DFT results

PBE+D3(BJ) predicts that a nanosheet of Hf4SeS3Te4 in No. 156 (2 monolayers) has a mean distance to the closest neighbouring atom of 2.659 Å, a thickness between the outermost atoms of 9.748 Å and an average spacing between adjacent layers of 6.316 Å.
mBJ gives wurtzite aluminium arsenide in No. 186 a calculated E_gap of 2.38 eV. As measured, AlAs (F-43m) has a band gap of 2.17 eV (300 K, indirect).
DFT (PBEsol) gives HfTa3Se3O5 in Pmm2 a calculated E_gap of 0.00 eV.
r2SCAN+rVV10 predicts that a neutral Ni vacancy in Co2NiSi6 in C2/m (36-atom cell, from the pure elements) (remark: doubtful: it includes the strain energy of another functional's geometry) has a formation energy of 2.67 eV.
WC gives a neutral H interstitial in Ba2ZrTiO6 in P4mm (30-atom cell) a calculated largest E_g near the Fermi energy of 2.270 eV and a calculated HOMO-LUMO gap of 0.000 eV. Experiment gives undoped Ba2ZrTiO6 (alloy, Pm-3m) a band gap of 3.3 eV (diffuse reflectance).
DFT (PBE) predicts that the (010) face of Ge2BiSbTe5 in No. 8 (6.1 Å thick film) has a CBM depth below vacuum of 3.58 eV.
PBE+D3(BJ) predicts that a nanosheet of Ta3Br8 in No. 164 (thickness 1 layer) has an E_form of -0.97 eV per atom.
r2SCAN meta-GGA gives Hg on the Ag site in AgTa2Sb3 in No. 115 (1 out of 4) a N(E) within ~0.4 eV of E_F of 0.419 states/eV per atom.
rev-vdW-DF2 gives a nanosheet of WTeSe in No. 12 (thickness 1 layer) a cleaving energy of 0.35 J/m^2.
PBEsol+D3(BJ) gives a nanosheet of SrSbSe2F in No. 129 (thickness 1 layer) a CBM depth below vacuum of 4.97 eV.
DFT (PBE) predicts that SnPbFeTaO6 in F-43m (remark: not the ground state; doubtful: it includes the strain energy of another functional's geometry) has an alloy formation enthalpy from the Fm-3m parent compounds Pb2FeTaO6 and Sn2FeTaO6 of 0.116 meV per atom.
WC predicts that a neutral O self-interstitial in rutile-type silicon(IV) oxide (supercell size: 24 atoms, chemical potential limit: Si-rich) (remark: doubtful: it includes the strain energy of another functional's geometry) has a formation energy of 9.09 eV.
PBE+D3(BJ) predicts that Cs2PbGeI2Br4 in No. 139 has a calculated E_gap of 0.79 eV.
rev-vdW-DF2 predicts that Zn substituting for Sb (next to 6 Se) in GeSb2Se2Te2 in R3m (1 in 8) (remark: doubtful: it includes the strain energy of another functional's geometry) has a substitution energy of -0.19 eV.
MACE-MPA-0 (machine-learned potential) gives the (001) surface of MnP-type PtGe in Pnma (6.0 Å film) a surface energy σ of 0.86 J/m^2.
MACE-MPA-0+D3(BJ) (machine-learned potential) predicts that a neutral S vacancy (site 1 of 3) in TiSnS3Se in P3m1 (24-atom cell, from the pure elements) has a formation energy of 2.40 eV.
DFT (PBE) predicts that the (110) face of B1 lead monoselenide (8.8 Å thick film) has a mean distance to the closest neighbouring atom of 2.876 Å, a film thickness t from the outermost nuclear positions of 6.490 Å and a smallest interatomic separation of 2.870 Å.
MS2 gives Cd on the Ga site in Ti2GaAs3 in No. 187 (1 out of 4) a N(E) within ~0.4 eV of E_F of 0.489 states/eV per atom.
PBE+rVV10L predicts that the (100) surface of α-PbO2-type SnO2 in Pbcn (9.6 Å film) (remark: doubtful: it includes the strain energy of another functional's geometry) has a surface energy σ of 1.76 J/m^2.
PBE+D3(BJ) predicts that a neutral Sb-on-S antisite in Sb2SSeI2 in No. 31 (supercell of 24 atoms) has a net magnetic moment of the simulation cell (spin only) of 0.941 μB and a maximum local spin moment of 0.127 μB.
DFT (PBE) gives the (100) face of Cd3Se2S in No. 44 (6.5 Å thick film) a mean distance to the closest neighbouring atom of 2.563 Å, a film thickness t from the outermost nuclear positions of 4.702 Å and a smallest interatomic separation of 2.492 Å.
DFT (PBE) gives Mg2CdAg3 in No. 164 a density of 7.152 g/cm3, a mean distance to the closest neighbouring atom of 2.863 Å, a unit-cell parameter a of 4.728 Å, a length of lattice vector c of 5.811 Å, an average bond length from Mg to its 8 closest atoms of 2.887 Å and an average bond length from Cd to its 8 closest atoms of 2.927 Å.
DFT (PBEsol) predicts that a neutral Rb vacancy in CsRbSnBr6 in No. 216 (supercell of 36 atoms) has a mean outward displacement of first-shell atoms from the defect site of 0.075 Å and a maximum atomic displacement in the host lattice of 0.077 Å.
DFT (PBEsol) predicts that C substituting for N in ReNCl4 in I4 (1 in 4) has a net magnetic moment of the simulation cell (spin only) of 0.998 μB and a maximum local spin moment of 0.346 μB.